Calculated properties

compound  symmetry  functional  remark  result  measured
FeCoPd4  Cm  EAM (force field)  -  polycrystalline shear modulus in the Voigt-Reuss-Hill approximation 51.53 GPa; E_Hill 141.5 GPa; highest Gamma-point phonon wavenumber of the calculated cell 230.4 cm⁻¹; excess enthalpy over a mechanical mixture of Cm FeCo5 and Cm FePd5 11.98 meV atom⁻¹; Poisson's ratio (Voigt–Reuss–Hill average) 0.373; longitudinal wave velocity of the polycrystalline aggregate 4.838 km/s  -
carbon (C)  Fd-3m  PET-OMat-S (machine-learned potential)  -  polycrystalline shear modulus in the Voigt-Reuss-Hill approximation 493.2 GPa; E_Hill 1066 GPa; C11 1000 GPa; C12 136.3 GPa; C44 538.9 GPa; Poisson's ratio (Voigt–Reuss–Hill average) 0.081  shear modulus = 534 GPa, Young's modulus = 1000 GPa (diamond), C11 = 1076.4 GPa (cubic, 298 K), C12 = 125.2 GPa (diamond), C44 = 575.8 GPa (diamond, single crystal, 298 K), Poisson's ratio = 0.07 (diamond, 298 K)
rock-salt InN  Fm-3m  DFT-PBE  doubtful  polycrystalline shear modulus in the Voigt-Reuss-Hill approximation 95.24 GPa; E_Hill 238.6 GPa; C11 264.4 GPa; C12 108.6 GPa; C44 108.9 GPa; Poisson's ratio (Voigt–Reuss–Hill average) 0.252  -
Co4Ni3PtB4  Amm2  PET-OMat-S (machine-learned potential)  -  polycrystalline shear modulus in the Voigt-Reuss-Hill approximation 89.23 GPa; E_Hill 239.2 GPa; highest Gamma-point phonon wavenumber of the calculated cell 558.0 cm⁻¹; excess enthalpy over a mechanical mixture of Fmmm CoNiB and Fmmm CoPtB -10.14 meV atom⁻¹  -
Hg2ZnTeS2  Imm2  PET-MAD-S 1.6 (machine-learned potential)  -  polycrystalline shear modulus in the Voigt-Reuss-Hill approximation 17.12 GPa; E_Hill 46.31 GPa; highest Gamma-point phonon wavenumber of the calculated cell 294.9 cm⁻¹; excess enthalpy over a mechanical mixture of Imm2 Hg2ZnTe3 and Imm2 Hg2ZnS3 26.22 meV atom⁻¹; Poisson's ratio (Voigt–Reuss–Hill average) 0.353; longitudinal wave velocity of the polycrystalline aggregate 3.315 km/s  -
TiIn3O6  R3  MACE-MPA-0 (machine-learned potential)  -  polycrystalline shear modulus in the Voigt-Reuss-Hill approximation 51.50 GPa; E_Hill 137.9 GPa; highest Gamma-point phonon wavenumber of the calculated cell 486.9 cm⁻¹; excess enthalpy over a mechanical mixture of R-3c Ti2O3 and R-3c In2O3 35.27 meV atom⁻¹; Poisson's ratio (Voigt–Reuss–Hill average) 0.339; longitudinal wave velocity of the polycrystalline aggregate 5.743 km/s  -
Nb3C2N  P6_322  PET-OMAD-S (machine-learned potential)  -  polycrystalline shear modulus in the Voigt-Reuss-Hill approximation 151.8 GPa; E_Hill 388.1 GPa; highest Gamma-point phonon wavenumber of the calculated cell 726.8 cm⁻¹; excess enthalpy over a mechanical mixture of P63/mmc NbN and P63/mmc NbC -26.02 meV atom⁻¹  -
LaYTa2O8  C2  MACE-MPA-0+D3(BJ) (machine-learned potential)  -  polycrystalline shear modulus in the Voigt-Reuss-Hill approximation 66.67 GPa; E_Hill 173.8 GPa; highest Gamma-point phonon wavenumber of the calculated cell 782.6 cm⁻¹  -
In5GaSb5As  Cm  SevenNet-l3i5+D3(BJ) (machine-learned potential)  -  polycrystalline shear modulus in the Voigt-Reuss-Hill approximation 13.37 GPa; E_Hill 36.34 GPa; highest Gamma-point phonon wavenumber of the calculated cell 205.8 cm⁻¹; excess enthalpy over a mechanical mixture of Cm In5GaAs6 and Cm In5GaSb6 7.906 meV atom⁻¹; Poisson's ratio (Voigt–Reuss–Hill average) 0.359; Vickers hardness HV from an empirical formula 2.018 GPa  -
MgGe2O5  P-1  rigid-ion Morse (force field)  -  polycrystalline shear modulus in the Voigt-Reuss-Hill approximation 62.65 GPa; E_Hill 153.6 GPa; highest Gamma-point phonon wavenumber of the calculated cell 925.2 cm⁻¹; Poisson's ratio (Voigt–Reuss–Hill average) 0.226; longitudinal wave velocity of the polycrystalline aggregate 5.992 km/s; aggregate shear-wave velocity VS 3.565 km/s  -
corundum-type gallium oxide  -  SevenNet-0 (machine-learned potential)  -  polycrystalline shear modulus in the Voigt-Reuss-Hill approximation 76.43 GPa; E_Hill 203.6 GPa; C11 340.3 GPa; C12 171.1 GPa; C13 123.5 GPa; C33 311.9 GPa  Ga2O3 (R-3c): Young's modulus = 283.4 GPa (film, (0001) face, nanoindentation); Ga2O3 (β, C2/m): shear modulus = 88 GPa (298 K, Voigt average of measured single-crystal stiffnesses)
Hg7Se2Te5  Cm  Stillinger-Weber (force field)  -  polycrystalline shear modulus in the Voigt-Reuss-Hill approximation 15.37 GPa; E_Hill 41.36 GPa; highest Gamma-point phonon wavenumber of the calculated cell 204.0 cm⁻¹; Poisson's ratio (Voigt–Reuss–Hill average) 0.346; longitudinal wave velocity of the polycrystalline aggregate 2.828 km/s; aggregate shear-wave velocity VS 1.373 km/s  -